DFT results

PBE run on HfCrN2 (hafnium chromium nitride) [No. 174] finished: electronic density of states near the Fermi level (within about 0.4 eV) = 0.460 states/eV per atom
PBE+D3(BJ) run on rhombohedral WS2, ε_biax = -3.6% in the (0001) plane, all other strains zero finished: orientationally averaged effective hole mass (harmonic average) = 0.754 m_e, strain energy per atom = 47.73 meV atom⁻¹, average of the two in-plane principal stresses (tension taken as positive) = -13.03 GPa; vs observed: WS2 (single layer, P63/mmc): hole mass = 0.39 m_e (monolayer, film, 300 K, parabolic fit of ARPES bands)
rSCAN run on Pb3CdSe4 [C2/m], -1.5% biaxial strain in the (100) plane finished: cell volume per atom = 27.3 A^3/atom
TPSS run on Hf4PtZn intermetallic [No. 12] (remark: doubtful: it includes the strain energy of another functional's geometry) finished: E_form = -0.47 eV atom⁻¹
rev-vdW-DF2 run on ordered W0.25Mo0.75S2 [No. 187] finished: ρ = 5.635 g cm⁻³, mean NN distance = 2.411 angstrom, unit-cell parameter a = 3.168 angstrom, unit-cell edge length c = 24.69 angstrom, average of the 3 shortest interatomic distances from the S site = 2.411 angstrom
WC run on Li4AsI [No. 139] finished: electronic density of states near the Fermi level (within about 0.2 eV) = 0.105 states/eV per atom
PBE run on Cu2PbO2 (copper lead oxide) [No. 15], +6.75% shear, axes [100] and [010] finished: calculated band gap = 0.66 eV; vs observed: unstrained Cu2PbO2 (C2/c): band gap = 1.7 eV (powder, optical measurement)
PBE run on purple plague (AuAl2), 12 GPa finished: electronic density of states near the Fermi level (within about 0.2 eV) = 0.281 states/eV per atom, Fermi velocity averaged over the Fermi surface = 11.27 10⁵ m/s